Crystal & Space group & Case & observed & Theory & Result \\
\hline
B20 nickel monosilicide & P213 & -3% strain applied along the [111] axis & unstrained NiSi (B31 (MnP type), Pnma): density 5.86 g/cm³ & DFT-PBE & cell parameter a 4.506 Å; theoretical density 6.305 g/cm³; mean nearest-neighbor separation 2.362 Å; shortest bond length from Si to its first coordination sphere 2.322 Å; largest Si–ligand distance in the first coordination shell 2.455 Å; mean transverse normal strain 1.076 % \\
Ag2PbO2 (silver plumbite) & C2/c & +3% biaxial strain parallel to (001) & Ag2PbO2 (C2/c): b = 8.704 Å (crystal structure refinement, on the paper's own axes) & DFT-PBE & cell parameter a 9.062 Å; b 9.403 Å; cell parameter along the c axis 6.306 Å; theoretical density 7.840 g/cm³; mean nearest-neighbor separation 2.146 Å; shortest bond length from Pb to its first coordination sphere 2.284 Å \\
SrCaZrTiO6 & I-4 & - & - & DFT (LDA) & cell parameter a 5.477 Å; cell parameter along the c axis 7.987 Å; theoretical density 5.029 g/cm³; mean nearest-neighbor separation 2.056 Å \\
eta-Mo3Mn3C & - & - & - & DFT-PBE & cell parameter a 11.10 Å \\
KLaZr2O6 & Amm2 & - & - & DFT-PBEsol & cell parameter a 8.306 Å; b 5.790 Å; cell parameter along the c axis 5.836 Å; theoretical density 5.401 g/cm³; mean nearest-neighbor separation 2.180 Å \\
B5AsSb4 & R3m & - & - & DFT-PBEsol & cell parameter a 3.643 Å; cell parameter along the c axis 44.60 Å; theoretical density 5.988 g/cm³; mean nearest-neighbor separation 2.201 Å \\
Ge3Si3N8 & Imm2 & +2.25% biaxial strain parallel to (100) & - & DFT-r2SCAN & cell parameter a 5.589 Å; b 5.781 Å; cell parameter along the c axis 8.160 Å; theoretical density 5.217 g/cm³; mean nearest-neighbor separation 1.876 Å; shortest bond length from Si to its first coordination sphere 1.797 Å \\
Ti3Ta3Ru4Cu2 & P-3m1 & - & - & DFT-r2SCAN & cell parameter a 4.376 Å; cell parameter along the c axis 10.80 Å; theoretical density 11.29 g/cm³; mean nearest-neighbor separation 2.665 Å; shortest bond length from Ti to its first coordination sphere 2.651 Å; largest Ti–ligand distance in the first coordination shell 3.133 Å \\